First-principles data

Within HSE06@PBE, ordered MoSe1.25Te0.75 in P3m1 is found to have a theoretical band-gap energy of 0.84 eV.

BaMg2Bi2 in P-3m1 (biaxially strained by +3% in the (0001) plane) was studied in PBE, where its average volume per atom equals 36.3 A^3/atom. In the lab, unstrained BaMg2Bi2 (P-3m1) shows a volume of 33.63 Å³/atom (diffraction).

AgAuS in Cmcm was studied in PBE+D3(BJ), where its transverse wave speed cT in a polycrystalline solid equals 1.198 km s⁻¹ and its Debye temperature derived from elastic moduli equals 148.8 K.

Zn3Se2Te in P-3m1 was studied in PET-OMat-S (machine-learned potential), where its enthalpy of formation equals -0.32 eV per atom.